{"compound": "Br5CsRa2", "space_group": "I4/mcm", "method": "PBE", "magnetic moment [μB per atom]": 0.0}
{"compound": "Co17Sc2", "space_group": "R-3m", "method": "r²SCAN", "magnetic moment [μB per atom]": 1.5}
{"compound": "Al4Cu2Te9Zn2", "space_group": "C2", "method": "r²SCAN+rVV10", "magnetic moment [μB per atom]": 0.0}
{"compound": "RbAl3TeO8", "space_group": "R-3m", "method": "r²SCAN+rVV10", "shear modulus G [GPa]": 33, "modulus of elasticity [GPa]": 83}
{"compound": "B6Be2Ta", "space_group": "P63/mmc", "method": "r²SCAN", "ρ_calc [g/cm^3]": 5.98, "cohesive energy [eV/atom]": 5.96, "electronic DOS g(E_F) [per eV per atom]": 0.17}
{"compound": "Li5Al3V2O10", "space_group": "C2/m", "method": "r²SCAN+U", "calculated band gap [eV]": 1.5}
{"compound": "ferric oxide (Fe2O3)", "space_group": "P21/m", "method": "r²SCAN+U", "ρ_calc [g/cm^3]": 4.51, "energy relative to competing phases [meV per atom]": 68, "expt.": "Fe2O3 (haematite, R-3c): density 5.3 g/cm³ (specific gravity)"}
{"compound": "tetragonal magnesium cobalt hydride", "method": "G0W0 with the Bethe-Salpeter equation (from r²SCAN)", "remark": "estimated for the indirect exciton, with the direct one at 2.13 eV", "calculated optical bandgap at the G0W0/BSE level [eV]": 0.85, "expt.": "band gap 2.0 eV (empty Mg p-states to valence band edge, X-ray absorption and emission)"}
{"compound": "La3SbSe3", "space_group": "P4/nmm", "method": "r²SCAN+rVV10", "magnetic moment [μB per atom]": 0.0}
{"compound": "CsPb2InO6", "space_group": "Cmcm", "method": "HSE06", "calculated smallest direct band-gap energy E_g,dir [eV]": 2.95}
{"compound": "AuGdO4Y2", "space_group": "P4/mmm", "method": "PBE", "V/N [Å³ per atom]": 18}
{"compound": "As2EuRu2", "space_group": "I4/mmm", "method": "r²SCAN", "highest magnetic moment on any atom [μB]": 6.82, "spontaneous magnetization [T]": 0.86, "absolute value of the spin polarization at E_F [%]": 32, "energetic preference for ferromagnetism over the lowest-lying alternative ordering [meV per magnetic atom]": 8, "expt.": "saturation moment per atom 1.352 μB (polycrystal, 2 K, SQUID magnetometry in 10 kOe)"}
{"compound": "TlLaHf2S6", "space_group": "Pmc21", "method": "r²SCAN+rVV10", "remark": "without LO-TO splitting", "highest optical phonon frequency at Γ [cm^-1]": 427}
{"compound": "scheelite YLF", "method": "HSE06", "calculated band gap [eV]": 10.3, "expt.": "optical gap 10.5 eV (host band transition energy)"}
{"compound": "Li2SeO4·H2O", "space_group": "P21", "method": "r²SCAN+rVV10", "V/N [Å³ per atom]": 11, "expt.": "volume 11.30 Å³/atom (293 K, diffraction)"}
{"compound": "AgRhSe2", "space_group": "R-3m", "method": "r²SCAN", "V/N [Å³ per atom]": 19}
{"compound": "Hg3PbTe4", "space_group": "I-42m", "method": "r²SCAN+rVV10", "E_form [eV/atom]": -0.1}
{"compound": "phospham (PN2H)", "space_group": "P212121", "method": "r²SCAN", "ε_inf": 3.53, "lowest optical phonon frequency at Γ [cm^-1]": 98, "highest zone-centre vibrational frequency including the LO shift [cm^-1]": 3442}
{"compound": "Chevrel phase LiMo6Se8", "space_group": "R-3", "method": "r²SCAN", "calculated band gap [eV]": 0.0, "expt.": "band gap 0 eV (a metal, no gap)"}
{"compound": "AlCoO6Pr2", "space_group": "C2/m", "method": "r²SCAN", "E_form [eV/atom]": -3.0}
{"compound": "F6LiMo", "space_group": "Fm-3m", "method": "r²SCAN", "E_form [eV/atom]": -2.9}
{"compound": "CrNaO4Tc", "space_group": "Cmc21", "method": "r²SCAN+U", "V/N [Å³ per atom]": 10}
{"compound": "sulvanite-type Cu3NbTe4", "method": "r²SCANh", "magnetic moment [μB per atom]": 0.0}
{"compound": "RbMo3Te3", "space_group": "P63/m", "method": "r²SCAN", "magnetic moment [μB per atom]": 0.0}
{"compound": "Cu3La2O8Y", "space_group": "P4/mmm", "method": "r²SCAN", "E_form [eV/atom]": -2.3}
{"compound": "alpha-manganese sulfate", "method": "r²SCAN+U", "highest magnetic moment on any atom [μB]": 4.25, "spontaneous magnetization [T]": 0.00, "energetic preference for ferromagnetism over the lowest-lying alternative ordering [meV per magnetic atom]": -5, "expt.": "ordered moment 4.8 μB (for Mn, 4.2 K, neutron powder diffraction)"}
{"compound": "MgTeO3", "space_group": "R-3", "method": "DD-r²SCANH with spin-orbit coupling", "E_g^dir − E_g (DD-r2SCANH) [eV]": 0.37}
{"compound": "InPt7", "space_group": "Fm-3m", "method": "r²SCAN", "E_form [eV/atom]": -0.2}
{"compound": "LiCa2Mg", "space_group": "Pm-3m", "method": "r²SCAN", "E_form [eV/atom]": 0.0}
{"compound": "Ac2MnO6Pb", "space_group": "Fm-3m", "method": "r²SCAN+U", "highest magnetic moment on any atom [μB]": 3.82, "spontaneous magnetization [T]": 0.00, "absolute value of the spin polarization at E_F [%]": 0.0, "energetic preference for ferromagnetism over the lowest-lying alternative ordering [meV per magnetic atom]": -139.9}
{"compound": "AuNbO4Tl2", "space_group": "Cm", "method": "r²SCAN+rVV10", "V/N [Å³ per atom]": 18}
{"compound": "B2FeRh5Sc2", "space_group": "P4/mbm", "method": "r²SCAN", "E_form [eV/atom]": -0.8}